1. Ga$_{3}$As$_{2}$Sb in Imm2, -2% (100) biaxial strain: MACE-MPA-0+D3(BJ) (machine-learned potential) energy relative to the unstrained cell 7.778 meV/atom, mean in-plane stress, positive in tension -2.584 GPa
2. ZrSn$_{3}$O$_{8}$ in P2: PBE volume 12.7 Å³/atom
3. Hf$_{3}$MoN$_{2}$ in Amm2: PBE density of states within about 0.2 eV of the Fermi level 0.483 states/eV per atom
4. S1 Se1 Te6 V4 in P3m1: PBEsol (remark: doubtful) net moment 0.28 μB/atom
5. In$_{2}$GaYN$_{4}$ in Pm, at p = 1.5 GPa: LDA hole mass (harmonic mean over directions) 1.911 m_e
6. cubic tantalum monocarbide, at p = 3 GPa: RPBE density of states within about 0.2 eV of the Fermi level 0.318 states/eV per atom, mean Fermi velocity 9.532 10⁵ m/s
7. rock-salt titanium monocarbide in Fm-3m, (001) biaxial strain, ε$_{∥}$ = +1.5%, ε$_{⊥}$ = 0: PET-OMat-S (machine-learned potential) (remark: without LO-TO splitting) top optical phonon 458 cm-1
8. GeSiS4 in I-4, +3% uniaxial strain along [001], other dimensions held: PET-OMat-S (machine-learned potential) energy relative to the unstrained cell 2.595 meV/atom, uniaxial stress, positive in tension 1.122 GPa
9. Pt$_{4}$AgLiIn$_{2}$ in P4/mmm: LDA density 15.20 g/cm³, mean distance to the nearest neighbour 2.746 Å, lattice constant a 4.021 Å, lattice constant c 7.599 Å, mean distance from the Li site to its 12 nearest neighbours 2.765 Å
10. LiSbTe2 in R3m: PET-OMat-S (machine-learned potential) volume 37.0 Å³/atom
11. silver metasilicate in Pmmn: r²SCAN (remark: without LO-TO splitting) top optical phonon 1098 cm-1
12. Li$_{2}$SrSnS$_{4}$ in I-42m, at p = 2 GPa: GW (G0W0@PBEsol) theoretical band gap 3.92 eV; vs lab value: Li2SrSnS4 (I-42m) at ambient pressure: band gap 3.1 eV (powder, optical absorption edge)
13. LuS in P63/mmc: PET-MAD-S 1.6 (machine-learned potential) volume 19.9 Å³/atom; vs lab value: LuS (Fm-3m): volume 19.21 Å³/atom (diffraction)
14. CrMoC$_{2}$ in R-3m, -2% (0001) biaxial strain: LDA density of states within about 0.2 eV of the Fermi level 0.580 states/eV per atom, mean Fermi velocity 3.378 10⁵ m/s, spin polarisation near the Fermi level 38.72 %, largest spin moment on one atom 1.871 μB
15. Ga$_{4}$Br$_{7}$ in R-3m: PBEsol hole mass (harmonic mean over directions) 1.930 m_e
16. ZrSnO$_{4}$ in Cmmm: PBE theoretical band gap 2.11 eV